First-principles data

With DD-RSH-CAM, we obtain for a Pd-on-Ga substitution in alpha-Ga2O3 (1 in every 16 substituted) a calculated largest energy gap near the Fermi level of 4.298 eV, a calculated energy gap between occupied and unoccupied states of 4.298 eV, a net spin magnetic moment per cell of 1 Bohr magnetons and a largest atomic spin magnetic moment of 0.684 Bohr magnetons. As measured, undoped Ga2O3 (α, corundum, R-3c) has a band gap of 5.1 eV. Calculations on a (100)-oriented orthorhombic Cd3Mg2Se2Te3 surface (space group Imm2) (8.9 Å slab) with SCAN+rVV10 (remark: doubtful: the cells may differ in a second way, such as a distortion that only some of them made, so their differences needn't come from the stated change) yield a conduction band minimum below the vacuum level of 3.86 eV. With PBEsol, we obtain for tetragonal Rh12Ir3Fe (space group P4/mmm) a single-crystal elastic constant C13 of 209.8 GPa, a single-crystal elastic constant C33 of 473.0 GPa, a single-crystal elastic constant C44 of 214.3 GPa, a largest atomic spin magnetic moment of 2.874 Bohr magnetons and an isotropic Poisson ratio (VRH) of 0.255. Calculations on a neutral Te monovacancy (next to 3 Ga and 3 Ge) in trigonal InGeGaTe3 (space group P3m1) (24-atom cell, chemical potentials of the pure elements) with LDA (remark: doubtful: it includes the strain energy of another functional's geometry) yield an E_f of 1.82 eV. Calculations on Ge substituting for Al in YScPt4Al2 (space group P-6m2) (1 in 8) with AM05 (remark: doubtful: it includes the strain energy of another functional's geometry) yield a substitutional energy of 0.65 eV. With r2SCAN+SOC, we obtain for a neutral Pd-on-Sc antisite defect in cubic Zn4PdSc (space group F-43m) (calculated in a cell of 24 atoms) (remark: doubtful) a DOS within ~0.4 eV of EF of 0.401 states/eV per atom. With PBEsol, we obtain for trigonal MoTi2CrN4 (space group P3m1) a Hill shear modulus of 207.2 GPa, a VRH-averaged elastic modulus E of 512.9 GPa, a single-crystal elastic constant C11 of 546.7 GPa, a single-crystal elastic constant C12 of 178.4 GPa, a single-crystal elastic constant C13 of 191.1 GPa and a single-crystal elastic constant C33 of 755.8 GPa. Calculations on a vanadium-on-Cr substitution in hexagonal CrN2 (space group P63/mmc) (1 in every 18 substituted) with MACE-MPA-0 (machine-learned potential) yield a substitutional energy of -1.70 eV. With HSE06, we obtain for monoclinic TaBiBa2O6 a calculated largest energy gap near the Fermi level of 3.537 eV and a calculated energy gap between occupied and unoccupied states of 3.537 eV. Experimentally, TaBiBa2O6 (R-3) has a band gap of 3.2 eV (film, 40 nm, optical absorption). With HSE06, we obtain for a Hg-on-Al substitution (next to 10 Al and 2 Ta) in cubic Al7Ta (space group Fm-3m) (1 in every 56 substituted) a DOS within ~0.4 eV of EF of 0.517 states/eV per atom. Calculations on a neutral Cr monovacancy in tetragonal Cr2WNb (space group P4/mmm) (32-atom cell, chemical potentials of the pure elements) with MACE-MPA-0 (machine-learned potential) yield an E_f of 2.39 eV. Calculations on a Cd-on-In substitution in wolframite-type NbInO4 (1 in every 4 substituted) with LDA (remark: doubtful: it includes the strain energy of another functional's geometry) yield a substitutional energy of 3.29 eV. Calculations on tetragonal GaRh2Hf (space group P4/mmm) with r2SCAN yield a DOS within ~0.4 eV of EF of 0.447 states/eV per atom. With r2SCAN, we obtain for a film, in (0001) orientation, of IrRu2O6 (t_film ≈ 8 Å, surface ∥ parent {111}_cubic, outermost O → S) a DOS within ~0.2 eV of EF of 0.583 states/eV per atom. With HSE12, we obtain for monoclinic Ni9Nb4Ti2 (space group Cm) a cell volume per atom of 13.0 Å³ per atom. Calculations on orthorhombic AlTiO3 (space group Pnma) with WC (remark: doubtful: it includes the strain energy of another functional's geometry) yield a formation energy of -3.00 eV atom⁻¹. With HSE06, we obtain for a Si-on-P substitution (site 3 of 4) in monoclinic In4P2AsSb (space group Cm) (1 in every 8 substituted) a substitutional energy of 1.79 eV. Calculations on tetragonal CuHfGe2 (space group P4/nmm) with HSE06 (remark: doubtful: it includes the strain energy of another functional's geometry) yield a formation energy of -0.44 eV atom⁻¹. With rev-vdW-DF2, we obtain for orthorhombic NbSe2 (space group Cmcm) a DOS within ~0.4 eV of EF of 0.743 states/eV per atom. With rev-vdW-DF2, we obtain for a Bi-on-S substitution (site 4 of 4) in triclinic VWS2Se2 (space group P1) (1 in every 8 substituted) (remark: doubtful: the cells may differ in a second way, such as a distortion that only some of them made, so their differences needn't come from the stated change) a DOS within ~0.4 eV of EF of 0.547 states/eV per atom. With BEEF-vdW, we obtain for a (100)-oriented CuAl2-type In2Ag surface (13.6 Å slab) a DOS within ~0.2 eV of EF of 0.461 states/eV per atom. Calculations on a neutral Fe monovacancy in trigonal Fe2ZrSr3O9 (space group P-3m1) (45-atom cell, chemical potentials of the pure elements) with HSE06 (remark: doubtful: it includes the strain energy of another functional's geometry) yield an E_f of 9.19 eV. Calculations on a neutral Pt-on-Au antisite defect (next to 8 Au and 4 Pt) in orthorhombic Au3Pt (space group Pmmm) (supercell of 32 atoms, under platinum-rich conditions) with MACE-MPA-0 (machine-learned potential) yield an E_f of 0.16 eV. With TASK, we obtain for a (001)-oriented monoclinic TlBeCl3 surface (space group C2/m) (10.5 Å slab) an ionization energy of 7.52 eV. Calculations on a (101)-oriented tetragonal Al5NiRu4 surface (space group P4/mmm) (11.7 Å slab) with HSE06 yield a DOS within ~0.2 eV of EF of 0.293 states/eV per atom. With PBEsol, we obtain for a (100)-oriented monoclinic Mo3V8 surface (space group C2/m) (10.7 Å slab) an E_surf of 3.18 J m-2. With PET-OMat-S+D3(BJ) (machine-learned potential), we obtain for MoCr (space group Fd-3m) a cell volume per atom of 13.3 Å³ per atom. With r2SCAN, we obtain for a (11-20)-oriented rhombohedral Cu2AgNi surface (space group R3m) (3.9 Å slab) (remark: doubtful) a spin polarisation in the vicinity of the Fermi level of -51.07 %. With r2SCAN, we obtain for a neutral N-on-P antisite defect in rhombohedral InB4N4P (space group R3m) (calculated in a cell of 40 atoms) a DOS within ~0.4 eV of EF of 0.117 states/eV per atom. Calculations on the (001) surface of YPd4Sb2 (space group P42/mnm) (10.8 Å film) with PBEsol yield a DOS within ~0.2 eV of EF of 0.590 states/eV per atom. With r2SCAN, we obtain for a (110)-oriented monoclinic Al3CuAg4 surface (space group P2/m) (12.3 Å slab) an E_surf of 0.87 J m-2. With HSE06, we obtain for a (11-20)-oriented hexagonal Al2Pd4YCa surface (space group P-6m2) (10.8 Å slab) a DOS within ~0.2 eV of EF of 0.437 states/eV per atom.